Formula & Space group & System & Functional & Remark & Result & experimental value \\
\hline
Rb$_{4}$HCl$_{3}$(110) slab & P4/mmm & 12.9 Å film & PET-MAD-S 1.6 (machine-learned potential) & - & surface energy γ 0.13 J/m² & - \\
ordered Ta$_{0.5}$Nb$_{0.5}$As$_{0.5}$P$_{0.5}$(100) slab & Imm2 & 6.7 Å film & DFT (PBE) & - & average nearest-neighbor distance 2.494 angstrom; vertical distance between the film's topmost and bottommost nuclei 5.392 angstrom; smallest interatomic separation 2.384 angstrom & - \\
HfZr$_{2}$CN$_{2}$ & I4mm & substitutional Ti on the Hf site (Ti$_{\mathrm{Hf}}$), 1 in 5 & DFT (PBE) & - & ΔE$_{sub}$ 0.52 eV & - \\
MgZnO2 & P4/mmm & (110) surface, 4.3 Å film & PBE0@PBE & doubtful: the step to a band edge, which was taken from another method's bands, may not hold here & computed band gap E$_{g}$ 3.57 eV & Mg0.5Zn0.5O (alloy): band gap 4.5 eV (film, metastable solid solution) \\
AgPAsI & Pmm2 & Si substituting for As, 1 in 8 & DFT (PBEsol) & - & N(E) within ~0.4 eV of E$_{F}$ 0.343 states/eV per atom & - \\
WO3 & P4/nmm & - & DFT (PBE) & doubtful & cell length c 4.015 angstrom & a = 5.25, c = 3.915 Å (α (tetragonal), phase stable 720 to 900 C) \\
Zr$_{6}$AlSiC$_{4}$ & P-6m2 & neutral Zr vacancy (V$_{\mathrm{Zr}}$) (site 2 of 3), 36-atom cell, from the pure elements & DFT (PBEsol) & - & formation enthalpy 5.52 eV & - \\
scandium tantalate (ScTaO$_{4}$) & Cmmm & - & PBE0 & - & computed band gap E$_{g}$ 4.97 eV & - \\
ordered Sc$_{0.75}$In$_{0.25}$N & Pmmm & neutral Li at an interstitial site (Li$_{\mathrm{i}}$), 32-atom cell, from the pure elements & PET-OMat-S (machine-learned potential) & - & formation enthalpy 2.26 eV & - \\
InAl$_{2}$As$_{2}$Sb & Imm2 & - & r2SCAN meta-GGA & - & lattice constant a 4.212 angstrom; cell length b 4.240 angstrom; cell length c 17.91 angstrom & - \\
NbWSi$_{4}$ & C2/m & - & DFT (PBEsol) & - & lattice constant a 8.621 angstrom; cell length b 3.230 angstrom; cell length c 6.469 angstrom; crystallographic density D$_{x}$ 7.734 g/cm^3; average nearest-neighbor distance 2.634 angstrom; angle β between the conventional lattice vectors a and c 111.9 degrees & - \\
C14 Be$_{2}$Cr(10-10) slab & - & 3.6 Å film & vdW-DF-cx & doubtful & work function 4.63 eV & - \\
PtCu$_{3}$(111) slab & Pm-3m & 8.6 Å film & DFT (PBEsol) & - & work function 5.01 eV & - \\
ordered In$_{0.8}$Al$_{0.2}$Sb(11-20) slab & R3m & 9.1 Å film & DFT (PBEsol) & - & IP 4.66 eV & - \\
GeSb$_{2}$SeTe$_{3}$ & - & 2D form & DFT (PBEsol) & doubtful & IP 4.95 eV & - \\
Sr$_{3}$Sc$_{2}$Cu$_{2}$O$_{5}$S$_{2}$ & I4/mmm & - & DFT (PBEsol) & - & lattice constant a 4.041 angstrom; cell length c 25.56 angstrom & a = 4.07, c = 26.02 Å (powder X-ray diffraction) \\